DFT results

[a learned potential, which relaxed it where DFT didn't] Pb6P2S11 (P-3): volume of the structure optimised with an ML potential alone = 27.70 Å^3/atom, ΔE_f (MLIP-only relaxation) = -0.331 eV per atom, ML-predicted energy above hull at the ML-relaxed geometry = 144 meV atom⁻¹
[r2SCAN] hexagonal LiSc2NiSi2 (P-62m): crystallographic density D_x = 3.69 g/cm³, decomposition energy (negative if stable) = 42 meV atom⁻¹, cohesive energy (E_coh) = 4.65 eV per atom, density of states at the Fermi level = 0.46 per eV per atom
[r2SCAN] VWB4 (P63mc): bulk modulus = 306 GPa
[a fit to the RPA's screening (on r2SCAN's bands)] orthorhombic K2BaSrAs2 (Pmn21): screening parameter μ = 1.12 Å⁻¹
[HSE06] hexagonal CsMgAs (P63/mmc): calculated VBM–CBM gap = 1.34 eV
[r2SCAN] orthorhombic VFe2B2 (Pmmn): volume per atom = 9.3 Å^3/atom
[r2SCAN] tetragonal CaNiSi5 (P4mm): net magnetization = 0.00 μB/atom
[r2SCAN+rVV10] rhombohedral HfOSe (R-3m): E_exf per unit area = 19.9 meV/Å^2
[r2SCAN+rVV10] Ni3O4(OH)2 (P-1): heat of formation = -1.03 eV per atom
[r2SCAN+U] triclinic Li9Fe5O14 (P-1): site magnetic moment (max.) = 3.80 Bohr magnetons, μ_0M_s = 0.00 T, energy of the lowest non-ferromagnetic order relative to the ferromagnetic state = -32 meV per magnetic atom
[r2SCAN] tetragonal MgZn3Se4 (I-42m): heat of formation = -0.99 eV per atom
[PBE] UHfTa2C4 (P63/mmc): crystallographic density D_x = 13.98 g/cm³, decomposition energy (negative if stable) = -4 meV atom⁻¹, cohesive energy (E_coh) = 8.20 eV per atom, density of states at the Fermi level = 0.76 per eV per atom
[r2SCAN] TlGa2ClF6 (Cm): crystallographic density D_x = 5.36 g/cm³, cohesive energy (E_coh) = 3.97 eV per atom
[HSEsol] orthorhombic CsCaBi (Pnma): heat of formation = -0.80 eV per atom
[r2SCAN+rVV10] AgCuSe (Cmcm): crystallographic density D_x = 7.39 g/cm³, cohesive energy (E_coh) = 3.38 eV per atom, density of states at the Fermi level = 0.051 per eV per atom [lab value: AgCuSe (orthorhombic): density = 7.885 g/cm³ (293 K, X-ray diffraction)]
[r2SCAN] orthorhombic Pt2RhGe (Fmmm): heat of formation = -0.34 eV per atom
[r2SCAN] LiBeAs (R3m): volume per atom = 13.8 Å^3/atom [lab value: LiBeAs (P4/nmm): volume = 14.57 Å³/atom (diffraction)]
[r2SCAN] tetragonal CsSr2H5 (I4/mcm): calculated VBM–CBM gap = 3.35 eV
[r2SCAN+rVV10] monoclinic Cs4Sn2I7Br5 (Pm): crystallographic density D_x = 4.72 g/cm³, decomposition energy (negative if stable) = 9 meV atom⁻¹, cohesive energy (E_coh) = 2.76 eV per atom
[r2SCAN] HfOsSi (P4/nmm): net magnetization = 0.00 μB/atom
[r2SCAN] tetragonal KBC5 (I-4m2): net magnetization = 0.00 μB/atom
[r2SCAN+rVV10] tetragonal SrPbMnO4 (I4mm): volume per atom = 12.9 Å^3/atom
[rev-vdW-DF2] triclinic NaNbOCl4 (P1): net magnetization = 0.00 μB/atom
[a learned potential, Reuss's bound at 300 K, on a structure that the potential relaxed and DFT didn't] monoclinic Ba2TiOF6 (Cc): Reuss bulk modulus at room temperature from a machine-learning interatomic potential = 58.5 GPa